With DFT (PBEsol), we obtain for K4ZnBi2 (space group No. 166) a GH of 4.97 GPa, a Young's modulus E in the Hill approximation of 13.13 GPa, an elastic modulus C11 of 22.20 GPa, an elastic modulus C12 of 7.10 GPa, an elastic modulus C13 of 5.26 GPa and an elastic modulus C33 of 30.29 GPa.

With GAM, we obtain for CoGe2 (space group Pnnm) (on the lattice of IrGe2) (remark: doubtful) a spin polarization around the Fermi energy of 12.51 %.

Calculations on LiTiZnGa (space group Pmmm) with r2SCAN meta-GGA yield an E_f of -0.32 eV/atom.

Calculations on WSSe (space group No. 8) with r2SCAN+rVV10 yield a mean atomic volume of 19.4 Å³ per atom.

With DFT (PBEsol), we obtain for stannite-type Cu2CdSiTe4 (-3% uniaxial strain along [100]) a strain energy Es of 3.064 meV atom⁻¹ and a σ (uniaxial, tension positive) of -1.157 GPa.

With HSE06 hybrid DFT, we obtain for Mg4Sb2O (space group No. 139) (remark: without LO-TO splitting) a highest Γ-point phonon frequency of 373 1/cm.

Calculations on Fe3N2 (space group No. 139) (+1.5% uniaxial strain along [100], other dimensions held) with SCAN (remark: not the ground state; doubtful: the cells may be in different spin or electronic states, so their differences needn't come from the stated change) yield an electronic density of states near the Fermi level (within about 0.4 eV) of 0.720 states/eV per atom and a highest spin magnetic moment among all atomic sites of 3.124 Bohr magnetons.

Calculations on CsKPdH2 (space group No. 160) (on the lattice of CsRbPdH2) with HSEsol yield a calculated band-gap energy of 2.53 eV.

With HSEsol, we obtain for V4Te7Se (space group No. 156) a calculated band-gap energy of 0.00 eV.

Calculations on magnesium acetylide (MgC2) (space group No. 136) with r2SCAN+rVV10 yield an a of 3.930 Å, a lattice constant c of 4.911 Å, a volumetric mass density of 2.116 g cm⁻³ and a mean nearest-neighbour distance of 1.549 Å. As measured, MgC2 (P42/mnm) has a = 3.934, c = 5.021 Å (powder, diffraction) and a density of 2.1 g/cm³ (tetragonal).

With HSE06 hybrid DFT, we obtain for RbLiCd3O4 (space group Cm) a lowest optical phonon frequency at Γ (imaginary shown as negative) of 58.59 1/cm.

With DFT (PBEsol), we obtain for Ac4N2O3 (space group C2/m) an average first-shell bond length around the O site of 2.724 Å.